Benchmark for C18H14Br4N2O6 (P-1)

Volume
- calculated, r²SCAN+rVV10: 11.18 Å³/atom
- measured: 11.77 Å³/atom (293 K, diffraction)
- measured: 11.70 Å³/atom (293 K, diffraction)